First-principles data

r2SCAN gives Sr$_2$Ir$_4$InSb$_3$ in P$\bar{4}$m2, no. 115 a colour CIELAB (L*) of 76, a colour CIELAB (a*) of -1, a colour CIELAB (b*) of 8 and a colour CIELAB (C*) of 8.

r2SCAN predicts that Sr$_2$PuHfO$_6$ in C2/m, no. 12 has a volume of 14.7 Å³/atom.

r2SCAN+rVV10 shifted to the HSE06 gap predicts that Rb$_2$AgSrCl$_5$ in Cmc2$_1$, no. 36 has a refractive index at long wavelengths of 1.67, an electronic permittivity of 2.80, a refractive index at 589 nm of 1.70, a birefringence at long wavelengths of 0.014, a birefringence at 589 nm of 0.016 and a Abbe number of 43.

HSE06 gives tetragonal calcium titanate in I4/mcm, no. 140 a calculated band gap of 3.84 eV. In experiments on CaTiO3 (orthorhombic perovskite, Pnma), the band gap is 3.62 eV (powder, 300 K, UV-vis diffuse reflectance).